SnSe [P63/mmc, #194] | DFT-LDA | density of states within about 0.2 eV of the Fermi energy: 0.214 states/eV per atom | average Fermi velocity: 7.434 10⁵ m/s | structural energy difference relative to the Pnma form: 64.71 meV per atom
Ni | DFT (r2SCAN) | density of states within about 0.2 eV of the Fermi energy: 1.452 states/eV per atom | average Fermi velocity: 3.181 10⁵ m/s | spin polarization P close to the Fermi level: -80.37 % | largest local spin magnetic moment μ_spin: 0.762 μB [experimental value: ordered moment 0.62 μB (for Ni, neutron scattering)]
YMo4N5 [P4/mmm, #123], -1.5% axial strain in the [001] direction | DFT (PBEsol) | density of states within about 0.2 eV of the Fermi energy: 0.709 states/eV per atom | elastic strain energy: 2.910 meV per atom | uniaxial stress (tension positive): -3.074 GPa
In3V2As3 [R32, #155] | DFT (PBE) | density of states within about 0.2 eV of the Fermi energy: 0.482 states/eV per atom | spin polarization P close to the Fermi level: 23.57 % | largest local spin magnetic moment μ_spin: 1.848 μB
GeSi3C6 [R3m, #160], external pressure of 8 GPa | rev-vdW-DF2 | density of states within about 0.2 eV of the Fermi energy: 0.225 states/eV per atom
Sn2Ge3 [Cm], +2.25% biaxial strain in the (001) plane, other dimensions held | DFT (PBEsol) | density of states within about 0.2 eV of the Fermi energy: 0.072 states/eV per atom | elastic strain energy: 10.03 meV per atom | average in-plane stress (tensile positive): 2.604 GPa
Ti4AlGeC2 [P-6m2, #187] | DFT (PBEsol) | density of states within about 0.2 eV of the Fermi energy: 0.396 states/eV per atom
TiTaRuCo [P4mm, #99] | rSCAN | density of states within about 0.2 eV of the Fermi energy: 0.483 states/eV per atom | average Fermi velocity: 3.559 10⁵ m/s | spin polarization P close to the Fermi level: 45.12 % | largest local spin magnetic moment μ_spin: 1.593 μB
TaB2 [P6/mmm, #191], fixed VB2 cell | DFT (PBE) | density of states within about 0.2 eV of the Fermi energy: 0.236 states/eV per atom | average Fermi velocity: 11.07 10⁵ m/s | orientationally averaged unscreened plasma frequency: 9.999 eV | bare in-plane plasma frequency ωp,ab: 9.656 eV | Drude plasma energy ħω_p along the c axis: 10.65 eV | orientation-averaged ρλ product: 5.770 10⁻¹⁶ Ω m²
CuSnO2, 2D slab, uniaxially strained by -1% along a shortest lattice vector | DFT (PBEsol) (remark: doubtful) | density of states within about 0.2 eV of the Fermi energy: 0.221 states/eV per atom | 2D uniaxial stress σ (positive in tension): -0.653 N/m
HfAu [Pm-3m, #221], fixed HfCu cell | DFT (PBEsol) | density of states within about 0.2 eV of the Fermi energy: 1.008 states/eV per atom | average Fermi velocity: 4.786 10⁵ m/s | second-order elastic constant C11: 295.6 GPa | second-order elastic constant C12: 311.9 GPa | second-order elastic constant C44: 84.96 GPa
MoReP2Cl2 [P-6m2, #187], external pressure of 4 GPa | PBE+D3(BJ) | density of states within about 0.2 eV of the Fermi energy: 0.783 states/eV per atom
Mn2NiCd [P4/mmm, #123] | DFT-LDA | density of states within about 0.2 eV of the Fermi energy: 0.936 states/eV per atom | average Fermi velocity: 2.859 10⁵ m/s | spin polarization P close to the Fermi level: -58.85 % | largest local spin magnetic moment μ_spin: 3.141 μB
TiNb3Ru4 [Cmmm, #65], +1% axial strain in the [100] direction | DFT (PBE) | density of states within about 0.2 eV of the Fermi energy: 1.033 states/eV per atom | elastic strain energy: 0.895 meV per atom | uniaxial stress (tension positive): 2.026 GPa
Ru2Rh [Cmcm, #63], -0.8% axial strain in the [100] direction | DFT (r2SCAN) | density of states within about 0.2 eV of the Fermi energy: 0.844 states/eV per atom | elastic strain energy: 1.382 meV per atom | uniaxial stress (tension positive): -3.920 GPa
Ta2NbSi6 [C222, #21] | rSCAN | density of states within about 0.2 eV of the Fermi energy: 0.357 states/eV per atom
PdNiSi2 [Pmn21, #31], +2.4% axial strain in the [010] direction | DFT (PBE) | density of states within about 0.2 eV of the Fermi energy: 0.276 states/eV per atom
VTe2, sheet | DFT-LDA (remark: doubtful) | density of states within about 0.2 eV of the Fermi energy: 0.853 states/eV per atom | largest local spin magnetic moment μ_spin: 0.064 μB
KAlRu2O6 [Imm2, #44], (001) in-plane biaxial strain of +0.5% | DFT (PBEsol) (remark: doubtful: the average over energy may be far from the value at the Fermi level itself, and can even change the other way) | density of states within about 0.2 eV of the Fermi energy: 0.652 states/eV per atom
rock-salt HfN [Fm-3m, #225] | DFT (r2SCAN) | density of states within about 0.2 eV of the Fermi energy: 0.296 states/eV per atom | average Fermi velocity: 11.13 10⁵ m/s | Hill shear modulus: 169.2 GPa | E_VRH: 425.4 GPa | second-order elastic constant C11: 632.9 GPa | second-order elastic constant C12: 122.2 GPa [experimental value: shear modulus 202 GPa (cubic), Young's modulus 464 GPa (NaCl type), C11 679 GPa (rock salt), C12 119 GPa (rock salt)]
PbSi3C2Ge2 [P3m1, #156] | DFT (PBE) | density of states within about 0.2 eV of the Fermi energy: 0.119 states/eV per atom
Cu | DFT (PBE) | density of states within about 0.2 eV of the Fermi energy: 0.304 states/eV per atom | average Fermi velocity: 10.89 10⁵ m/s | Hill shear modulus: 50.70 GPa | E_VRH: 135.6 GPa | second-order elastic constant C12: 121.9 GPa | second-order elastic constant C44: 78.46 GPa [experimental value: shear modulus 47 GPa (298 K), Young's modulus 117 GPa (bulk material), C12 122 GPa (cubic, single crystal, 298 K, adiabatic), C44 75.4 GPa (at room temperature, by averaging published measurements, on single crystals)]
HfNb3N4 [Imm2, #44], (100) in-plane biaxial strain of +3% | DFT (PBE) | density of states within about 0.2 eV of the Fermi energy: 0.362 states/eV per atom | elastic strain energy: 36.31 meV per atom | average in-plane stress (tensile positive): 16.85 GPa
TiMo2CrB4 [Amm2, #38], (100) in-plane biaxial strain of -2% | DFT (PBE) | density of states within about 0.2 eV of the Fermi energy: 0.546 states/eV per atom | elastic strain energy: 15.53 meV per atom | average in-plane stress (tensile positive): -12.96 GPa
TiTaC2 [P4/mmm, #123] | DFT (PBEsol) | density of states within about 0.2 eV of the Fermi energy: 0.295 states/eV per atom | average Fermi velocity: 6.873 10⁵ m/s
rock-salt YS | PW91 | density of states within about 0.2 eV of the Fermi energy: 0.458 states/eV per atom | average Fermi velocity: 8.766 10⁵ m/s
HfWSiPd [Pmmm, #47] | r2SCAN+SOC | density of states within about 0.2 eV of the Fermi energy: 0.521 states/eV per atom
Sr2Ti2Sb2OF2 [I4/mmm, #139], (001) in-plane biaxial strain of +1.5%, no out-of-plane cell relaxation | RPBE | density of states within about 0.2 eV of the Fermi energy: 0.431 states/eV per atom | elastic strain energy: 5.104 meV per atom | average in-plane stress (tensile positive): 2.490 GPa
B2 IrAl [Pm-3m], -3% uniaxial strain along [111], other dimensions held | DFT-LDA (remark: doubtful) | density of states within about 0.2 eV of the Fermi energy: 0.229 states/eV per atom
Ni3Pt [Pm-3m, #221], fixed Ni3Fe cell | DFT-LDA | density of states within about 0.2 eV of the Fermi energy: 1.809 states/eV per atom | spin polarization P close to the Fermi level: -31.36 % | largest local spin magnetic moment μ_spin: 0.371 μB
NiW2 [Fm-3m, #225], fixed NiCu2 cell | DFT (PBEsol) | density of states within about 0.2 eV of the Fermi energy: 1.003 states/eV per atom | average Fermi velocity: 4.562 10⁵ m/s | second-order elastic constant C11: 578.1 GPa | second-order elastic constant C12: 460.3 GPa | second-order elastic constant C44: -72.79 GPa | largest local spin magnetic moment μ_spin: 0.000 μB
ZrAl3-type Pd3In | DFT (r2SCAN) (remark: doubtful) | density of states within about 0.2 eV of the Fermi energy: 0.271 states/eV per atom